First-principles data

## cubic TiV in No. 221
MACE-MPA-0 (machine-learned potential) results
remark: not the ground state
volume per atom: 14.6 Å³/atom

## La2SeSHF in P-6m2, 2 + 2 superlattice
DFT (r2SCAN) results
formation energy: -2.60 eV per atom

## rutile-type ruthenium dioxide
r2SCAN+D3(BJ) results
D(E) averaged from about 0.4 eV below to about 0.4 eV above EF: 0.595 states/eV per atom

## cubic TlPN2 in No. 227
DFT (r2SCAN) results
formation energy: -0.17 eV per atom

## MoSnSSe3 in P3m1, at 1.5 GPa
DFT (r2SCAN) results
D(E) averaged from about 0.2 eV below to about 0.2 eV above EF: 0.254 states/eV per atom

## SnSiGe2 in R3m, -3% biaxial strain in the (0001) plane
AM05 results
volume per atom: 24.2 Å³/atom

## HfSeH2 in R-3m, -2% biaxial strain in the (0001) plane
HSE06+D3 results
lowest ω_opt(Γ) (< 0 if imaginary): 48.45 cm-1

## Cu2CdSiTeS3 in Cm
MACE-MPA-0+D3(BJ) (machine-learned potential) results
volume per atom: 20.8 Å³/atom

## tetragonal WTaMoRu in No. 99
DFT (LDA) results
theoretical bandgap: 0.00 eV

## monoclinic Ga3In2As4Sb in No. 8
HSE03 results
theoretical bandgap: 0.45 eV

## CsTaOBrF3 in P1
HSE06+D3(BJ) results
remark: doubtful
orientationally averaged effective hole mass (harmonic average): 4.770 m_e

## monoclinic Na2YBiTe4 in No. 10
r2SCAN+D3(BJ)-ATM results
volume per atom: 31.8 Å³/atom

## hexagonal Ti4CuGaN2 in No. 187
optPBE-vdW results
D(E) averaged from about 0.2 eV below to about 0.2 eV above EF: 0.624 states/eV per atom

## VRh3 in Pm-3m
AM05 results
volume per atom: 13.3 Å³/atom
measured: volume 13.55 Å³/atom (diffraction)

## rhombohedral B7As2Sb5 in No. 160
DFT (PBEsol) results
theoretical smallest valence-to-conduction band gap at the same k-point: 0.945 eV

## Mn2Al2SiGe in Imma
hybrid DFT (HSE06) results
D(E) averaged from about 0.4 eV below to about 0.4 eV above EF: 0.300 states/eV per atom
spin polarization P close to the Fermi level: -28.97 %
highest spin magnetic moment among all atomic sites: 3.714 μB